* V2CrRbO7 (P2/c): r²SCAN+rVV10 (remark: the magnetic order is undecided) largest local moment 2.31 Bohr magnetons, net magnetization 0.26 T, E(lowest non-FM order) − E(FM) 0.0 meV per magnetic atom
* low-temperature orthorhombic NiLa2O4: r²SCAN+U largest local moment 1.61 Bohr magnetons, net magnetization 0.00 T, E(lowest non-FM order) − E(FM) -120 meV per magnetic atom [measured: ordered moment 1.7 μB (for Ni, roughly, by neutron diffraction)]
* Cr4GeS8 (F-43m): r2SCAN largest local moment 2.57 Bohr magnetons, net magnetization 0.00 T, E(lowest non-FM order) − E(FM) -17 meV per magnetic atom
* Ba3Mn2O8 (R-3m): r²SCAN+rVV10 largest local moment 1.43 Bohr magnetons, net magnetization 0.00 T, E(lowest non-FM order) − E(FM) -3 meV per magnetic atom
* Bi15Gd16SbO48 (R3): r2SCAN (remark: the magnetic order is undecided) largest local moment 6.85 Bohr magnetons, net magnetization 0.00 T, E(lowest non-FM order) − E(FM) -3 meV per magnetic atom
* TiCrPdO6 (P4_2nm): r²SCAN+U largest local moment 1.77 Bohr magnetons, net magnetization 0.25 T, E(lowest non-FM order) − E(FM) 2 meV per magnetic atom
* MnCd15Si16N32 (P1): r2SCAN (remark: the magnetic order is undecided) largest local moment 4.06 Bohr magnetons, net magnetization 0.08 T, E(lowest non-FM order) − E(FM) 0.0 meV per magnetic atom
* AlGd3 (Pm-3m): r2SCAN largest local moment 7.51 Bohr magnetons, net magnetization 2.43 T, Fermi-level spin polarization magnitude 34 %, E(lowest non-FM order) − E(FM) 25 meV per magnetic atom
* C15 Fe2Lu: r2SCAN largest local moment 2.51 Bohr magnetons, net magnetization 0.92 T, Fermi-level spin polarization magnitude 74 %, E(lowest non-FM order) − E(FM) 82 meV per magnetic atom [measured: ordered moment 1.69 μB (polycrystal, for Fe, 4.2 K, 57Fe spin-echo NMR), saturation moment per atom 0.99 μB (4.2 K, saturation magnetization)]
* Co5Fe (Cmmm): r2SCAN largest local moment 2.95 Bohr magnetons, net magnetization 2.10 T, Fermi-level spin polarization magnitude 55 %, E(lowest non-FM order) − E(FM) 153 meV per magnetic atom
* BaLa2MnO5 (P4/mbm): r2SCAN largest local moment 3.89 Bohr magnetons, net magnetization 0.41 T
* In12V3ReO28 (Imm2): r²SCANh (remark: the magnetic order is undecided) largest local moment 0.58 Bohr magnetons, net magnetization 0.04 T, E(lowest non-FM order) − E(FM) 11 meV per magnetic atom